Computed values

1. Nb8Tl (Fmmm, orthorhombic): r2SCAN+D3(BJ) atomic volume 18 Å^3/atom
2. Zr2SSe2Te (Pm): rVV10 atomic volume 27 Å^3/atom
3. SrZnOTe (P63mc, hexagonal): r2SCAN static εr 11
4. TaAl4 (R-3m, rhombohedral): optB88-vdW density of states within about 0.2 eV of the Fermi energy 0.472 states/eV per atom
5. Na3ClBr2 (P-3m1, trigonal): PBEsol bulk modulus 23 GPa
6. MgZn4Te4S (I-4, tetragonal): HSE06 density 4.952 g/cm^3, mean distance to the closest neighbouring atom 2.536 Å, a-axis length 9.573 Å, c-axis length 6.062 Å, ⟨d⟩ from the Mg site to its 4 NNs 2.761 Å
7. Mg3BN3 (magnesium boronitride) (P4/mmm, tetragonal), (001)-plane biaxial strain: -1%: HSE06 calculated lowest direct bandgap 1.599 eV
8. In4AlN4Sb (R3m, rhombohedral): r2SCAN lowest zone-centre optic mode frequency (negative when imaginary) 38.51 cm⁻¹
9. rhombohedral lanthanum gallium oxide, at 5 GPa: MGGAC calculated lowest direct bandgap 5.345 eV; vs experiment: LaGaO3 (orthorhombic perovskite, Pnma) at ambient pressure: band gap 4.4 eV
10. MgMo2O4 (Fd-3m, cubic), at 6 GPa: r2SCAN lowest zone-centre optic mode frequency (negative when imaginary) -541.1 cm⁻¹
11. KBa2TaO5 (Immm, orthorhombic): PBEsol (remark: without LO-TO splitting) highest Γ-point phonon frequency 674 cm⁻¹
12. AlBAs2 (P-4m2, tetragonal), -1.6% uniaxial strain parallel to [001]: PBEsol on HSE06 bands + SOC (remark: doubtful) hole mobility along the stress direction at 300 K 780.3 cm2/V·s
13. cubic trihafnium tetranitride: HSE06 calculated energy gap 2.0 eV; vs experiment: band gap 2.05 eV (soft X-ray absorption and emission spectroscopy)
14. Ti6Nb3NiPd2 (Cmmm), +2.25% shear strain between [100] and [001]: PBEsol lowest zone-centre optic mode frequency (negative when imaginary) 82.10 cm⁻¹
15. Ir2RhAl3 (Cmmm): PBEsol+SOC (remark: doubtful: the average over energy may be far from the value at the Fermi level itself, and can even change the other way) density of states within about 0.2 eV of the Fermi energy 0.331 states/eV per atom
16. In2GaNSb2 (P3m1, trigonal): LDA (remark: doubtful: it includes the strain energy of another functional's geometry) formation energy 0.2 eV per atom